{"formula": "Cl3O3TlY2", "sg": "P-3m1", "xc": "r2SCAN+rVV10", "average volume per atom [A^3/atom]": 19.1}
{"formula": "O3PbSi", "sg": "R-3", "experiment": "O3PbSi (P2/c): volume 14.79 Å³/atom (diffraction)", "xc": "DFT-r2SCAN", "average volume per atom [A^3/atom]": 16.6}
{"formula": "FeLiO4Si", "sg": "Pc", "xc": "r2SCAN+U", "average volume per atom [A^3/atom]": 12.1}
{"formula": "Al2CrO4", "sg": "I41/amd", "xc": "r2SCAN+U", "average volume per atom [A^3/atom]": 9.7}
{"formula": "Mg3N4W", "sg": "I-42m", "xc": "DFT-r2SCAN", "average volume per atom [A^3/atom]": 12.9}
{"formula": "zinc-blende ILi", "sg": "F-43m", "experiment": "ILi (Fm-3m): volume 27.00 Å³/atom (diffraction)", "xc": "r2SCAN+rVV10", "average volume per atom [A^3/atom]": 32.1}
{"formula": "CsRb2TaTe5", "sg": "P1", "xc": "r2SCAN+rVV10", "average volume per atom [A^3/atom]": 37.5}
{"formula": "demicheleite-(I) (BiIS)", "experiment": "volume 29.62 Å³/atom (diffraction)", "xc": "r2SCAN+rVV10", "average volume per atom [A^3/atom]": 30.9}